First-principles data

With r2SCAN meta-GGA, we obtain for Sc2ZrPd4Si4 (#71) a Si 3p orbital occupancy per atom of 3.1 and an occupied Si 3p band center relative to the Fermi level of -3.44 eV. With r2SCAN meta-GGA, we obtain for Cu6Au5Si (#71) a Si-site Vzz of -0.71 ×10²¹ V/m² and a quadrupole asymmetry parameter for silicon of 0.46. With r2SCAN meta-GGA, we obtain for Ba2Pt6BSb (R-3m) an interband contribution to ε2 at 0.5 eV of 84, an interband contribution to ε2 at 0.75 eV of 37, an interband contribution to ε2 at 1 eV of 32, an interband contribution to ε2 at 1.25 eV of 31, an interband contribution to ε2 at 1.5 eV of 22 and an interband contribution to ε2 at 2 eV of 18. With r²SCAN+rVV10, we obtain for Cs3SbTe4 (I-43m) a Cs 5p orbital occupancy per atom of 6.0, a band center ε_5p − E_VBM of occupied Cs states of -7.98 eV, a Sb 5s orbital occupancy per atom of 1.5, a band center ε_5s − E_VBM of occupied Sb states of -9.73 eV, a Sb 5p orbital occupancy per atom of 2.9 and a Te 5s orbital occupancy per atom of 1.8. Calculations on Li3EuMnN3 (#148) with r2SCAN meta-GGA yield an average volume of lithium atoms by Bader partitioning of 3.1 Å3, an average volume of europium atoms by Bader partitioning of 17.5 Å3, an average volume of manganese atoms by Bader partitioning of 10.5 Å3 and an average volume of nitrogen atoms by Bader partitioning of 17.5 Å3. With r2SCAN meta-GGA, we obtain for Tm5Pd2In4 (Pbam) a density of states at the Fermi level of 0.53 per eV per atom. Calculations on Ta2Cr (#139) with r2SCAN meta-GGA yield a bulk modulus B of 210 GPa. With r2SCAN meta-GGA, we obtain for La2Au3Ga5 (#72) a Re(ε) at 633 nm of -1.4 and an imaginary dielectric function ε2(633 nm) of 19. With r2SCAN meta-GGA, we obtain for NiSbF (#31) an average volume of nickel atoms by Bader partitioning of 12.0 Å3, an average volume of antimony atoms by Bader partitioning of 25.6 Å3 and an average volume of fluorine atoms by Bader partitioning of 13.1 Å3. With r²SCAN+rVV10, we obtain for CsLiPuBr6 (#163) a magnitude of ms(Pu) with SOC of 3.81 μ_B and a total spin magnetic moment with spin-orbit coupling of 3.86 μB per formula unit. With r²SCAN+rVV10, we obtain for LiPb2BiSe4 (#10) a Pb 6s orbital occupancy per atom of 1.9, a band center ε_6s − E_VBM of occupied Pb states of -7.42 eV, a Pb 6p orbital occupancy per atom of 1.6, a Bi 6s orbital occupancy per atom of 1.9, a band center ε_6s − E_VBM of occupied Bi states of -10.72 eV and a Bi 6p orbital occupancy per atom of 2.3. With r2SCAN meta-GGA, we obtain for Pd8Zn (#139) a resistivity × MFP, worst axis of 7.33 ×10⁻¹⁶ Ω m². Calculations on Mg2Ni3P (#194) with r2SCAN meta-GGA yield a Re(ε) at 633 nm of -2.1 and an imaginary dielectric function ε2(633 nm) of 14. With HSE06 hybrid DFT, we obtain for EuIr2Ge2 (#139) a calculated energy band gap of 0.00 eV. Calculations on Ca(NH3)(H5BN)2 (P21/c) with HSE06 hybrid DFT yield a calculated energy band gap of 6.04 eV. With r²SCAN+U, we obtain for ZnMn2GeO6 (#146) an energy above the ground-state hull of 43 meV atom⁻¹ and a crystal density of 5.62 g/cm3. Calculations on RbCuTe (#12) with r²SCAN+rVV10 yield an electron effective mass m* of 0.24 m_0. With r2SCAN meta-GGA, we obtain for V3Rh4Pd (Pmma) a net magnetization of 0.00 μ_B/atom. With r2SCAN meta-GGA, we obtain for CaEu(CN2)Br2 (#8) a C44 of 18.8 GPa, a C55 of 32.4 GPa, a C66 of 14.4 GPa, a C15 of -11.1 GPa, a C25 of -2.8 GPa and a C35 of -0.6 GPa. Calculations on YCuSn (#186) with r2SCAN meta-GGA yield an unscreened free-electron (Drude) plasma energy of 1.93 eV, a minimum principal-axis bare plasma energy ħω_p,min of 1.28 eV, a ħω of the lowest plasmon of 13.65 eV, a solar energy absorption of an opaque layer of 50 %, a daylight transmittance of a 10 nm film of 18 % and a width of the hyperbolic frequency range of 0.05 eV. With r2SCAN meta-GGA, we obtain for SrO (#194) a bulk modulus B of 75 GPa. When SrO (Fm-3m) is measured, the bulk modulus is 88 GPa (ultrasonics). Calculations on Cs2MoO2S2 (P21/c) with r²SCAN+rVV10 shifted to the HSE06 gap yield a refractive index n (λ → ∞) of 2.00, a clamped-ion dielectric permittivity ε(∞) of 4.01, an index of refraction at 589 nm of 2.10, a Δn(λ → ∞) of 0.203, a refractive-index anisotropy at 589 nm of 0.298 and an Abbe number of 12. With r2SCAN meta-GGA, we obtain for CaPtAl11 (C2/m) a plasma energy of 6.11 eV, an RMS Fermi velocity of 8.25 ×10⁵ m/s, a bulk resistivity × electron mean free path of 11.7 ×10⁻¹⁶ Ω m², a smallest principal plasma frequency of 5.03 eV, a largest intraband plasma frequency of 7.23 eV and a resistivity × MFP along the best axis of 8.63 ×10⁻¹⁶ Ω m². Calculations on Sc2Zn3Al3 (#6) with r2SCAN meta-GGA yield a reflectance (λ = 450 nm) of 51 %, a reflectance (λ = 550 nm) of 60 %, a reflectance (λ = 633 nm) of 61 % and a reflectance (λ = 650 nm) of 61 %. With r²SCAN + SOC, we obtain for ZnIn2Te4 (I-42m) an electronic band gap at the r2SCAN+SOC level of 0.86 eV. Experimentally, ZnIn2Te4 (I-4) has a band gap of 1.4 eV (indirect, photoconductivity). With r2SCAN meta-GGA, we obtain for Ti4NbRh5 (#123) a density of states at the Fermi level of 0.66 per eV per atom. Calculations on Ni20Zn3P6 (#225) with r2SCAN meta-GGA yield a reflectance (λ = 450 nm) of 47 %, a reflectance (λ = 550 nm) of 52 %, a reflectance (λ = 633 nm) of 56 % and a reflectance (λ = 650 nm) of 58 %. Calculations on Ag2GaCrF8 (#65) with r²SCAN+U yield a Ga–F nearest-neighbor distance of 1.82 angstrom, a Cr–F nearest-neighbor distance of 1.87 angstrom and an Ag–F nearest-neighbor distance of 2.38 angstrom. Calculations on Ba2LaGeS5 (#36) with r²SCAN+rVV10 yield an average volume of barium atoms by Bader partitioning of 26.6 Å3, an average volume of lanthanum atoms by Bader partitioning of 21.5 Å3, an average volume of germanium atoms by Bader partitioning of 16.0 Å3 and an average volume of sulfur atoms by Bader partitioning of 31.4 Å3. With HSE06 hybrid DFT, we obtain for Rb2AgLuI6 (#225) a calculated energy band gap of 3.25 eV. Calculations on Ho2Cu2O5 (Pna21) with r²SCAN+U yield an atomic volume of 12.9 A^3/atom. Experimentally, it has a volume of 13.10 Å³/atom (diffraction). With r²SCAN+rVV10, we obtain for Sr3Te2Se (#71) an energy above the ground-state hull of 20 meV atom⁻¹, a cohesive energy of 4.39 eV per atom, a crystal density of 4.75 g/cm3 and a formation energy per atom including spin-orbit coupling of -2.130 eV per atom.